ordered W₀.₅Mo₀.₅S₁.₅Se₀.₅ [#156], under biaxial strain of +0.5% in the (0001) plane
functional: GFN1-xTB (tight binding)
energy relative to the unstrained structure: 0.553 meV atom⁻¹
mean in-plane normal stress in the tension-positive convention: 0.992 GPa

δ-MoN [P63mc], +0.75% biaxial strain in the (0001) plane
functional: DFT (PBEsol)
cell volume per atom: 10 Å³ per atom
experimental value: unstrained MoN (P63mc): volume = 10.01 Å³/atom (diffraction)

rock-salt NaCl [Fm-3m]
functional: r²SCAN+D3(BJ)-ATM
average ε∞: 2.437
n_avg (long-wavelength limit, mean over directions): 1.561
signed birefringence (nε − nω): 0.000
experimental value: electronic permittivity = 2.25 (table mostly at 300 K), refractive index = 1.53 (visible light)

intermetallic BaBi₂ [#63]
functional: DFT (PBEsol)
cell volume per atom: 35 Å³ per atom